According to r²SCAN, a sheet of BiSc3SeTe5 has a calculated smallest valence-to-conduction band gap at the same k-point of 1.211 eV.

According to GGA-PBE, Mg3Zn2O5 (No. 166) (-1.5% uniaxial strain along [0001]) has a calculated smallest valence-to-conduction band gap at the same k-point of 3.077 eV.

According to HSE06@PBE, TaNbO5 (No. 6) (at 12 GPa) has a calculated smallest valence-to-conduction band gap at the same k-point of 5.251 eV.

According to PBE+U, Ce3ZrO8 (C2/c) has a calculated smallest valence-to-conduction band gap at the same k-point of 2.153 eV.

At the MS2 level, TiSiO4 (No. 65) shows a calculated smallest valence-to-conduction band gap at the same k-point of 1.479 eV.

According to PBE0, Al4AsP3 (No. 215) has a calculated smallest valence-to-conduction band gap at the same k-point of 2.681 eV.

At the HSE06@PBE level, CaGaGeH (No. 156) shows a calculated smallest valence-to-conduction band gap at the same k-point of 1.410 eV.

According to PBE0, In3As2Sb (No. 119) has a calculated smallest valence-to-conduction band gap at the same k-point of 0.753 eV.

According to rVV10, GeSnO2 (Cmc21) has a calculated smallest valence-to-conduction band gap at the same k-point of 2.130 eV.

At the HSE06@PBE level, Ga2AlN3 (No. 8) (+1.5% biaxial strain in the (001) plane, other dimensions held) shows a calculated smallest valence-to-conduction band gap at the same k-point of 3.626 eV. Measurements on Ga2AlN3 (alloy, P63mc) find a band gap of 4.09 eV (film, photoluminescence peak).

At the WC level, MgZnO2 (No. 123) (+0.75% biaxial strain in the (001) plane) shows a calculated smallest valence-to-conduction band gap at the same k-point of 2.719 eV. As measured, MgZnO2 (alloy, P63mc) has a band gap of 4.5 eV (film).

According to HSE06@PBE, Zn8S7Se (No. 156) has a calculated smallest valence-to-conduction band gap at the same k-point of 2.508 eV.

According to GGA-PBE, GaVC2 (P3m1) has a calculated smallest valence-to-conduction band gap at the same k-point of 1.210 eV.

According to HSE06@PBE, W4Se3Te5 (P3m1) has a calculated smallest valence-to-conduction band gap at the same k-point of 1.339 eV.

At the GLLB-SC level, wurtzite MgSe (No. 186) shows a calculated smallest valence-to-conduction band gap at the same k-point of 5.000 eV. Experiment gives MgSe (zinc blende, F-43m) a band gap of 4.05 eV (300 K).

According to HSE06@PBE, Cs2LiIrC6N6 (No. 225) has a calculated smallest valence-to-conduction band gap at the same k-point of 7.075 eV.